orthorhombic Al3Sc7 in #71 by r²SCAN → shear modulus G 44 GPa, modulus of elasticity in tension 109 GPa
cubic S4TaTl3 in #217 by r²SCAN → net spin moment 0.00 Bohr magnetons per atom
orthorhombic lanthanum polyphosphate in #20 by HSE06 → ΔHf -2.66 eV per atom
MgCd2Se3 in Cmc21, temperature: 300 by Boltzmann equation in r2SCAN+rVV10 → average lattice thermal conductivity at room temperature (r2SCAN+rVV10) 3.75 W/m·K, lowest principal lattice thermal conductivity at room temperature from the phonon Boltzmann equation with r2SCAN force constants 3.51 W/m·K, max-to-min anisotropy ratio of the phonon thermal conductivity at room temperature from r²SCAN BTE calculations 1.18, mean relative phonon linewidth at room temperature (BTE, r2SCAN) 1.67 %, fractional contribution of intermode tunnelling to κph at room temperature from the phonon Boltzmann equation in r2SCAN 2.53 %
Bi3Se4 in R-3m by r²SCAN → atomic volume 30.2 Å³/atom [experiment: volume 29.67 Å³/atom (diffraction)]
fergusonite gadolinium orthoniobate by r²SCAN → bulk modulus K 144 GPa [experiment: bulk modulus 164 GPa (powder, high-pressure X-ray diffraction)]
orthorhombic Nb2O6Ti in #31 by HSEsol → calculated direct band gap 1.28 eV, theoretical density 5.52 g/cc, decomposition energy (negative if stable) 22 meV per atom
monoclinic N3Sc2Zr in #12 by r²SCAN → energy width ΔE of the transparent range above the lowest plasmon resonance 0.69 eV, photon-energy span of the hyperbolic band 0.00 eV, CIELAB chroma C*ab 57, color coordinate L* 36, CIELAB red–green component 52, b* value -24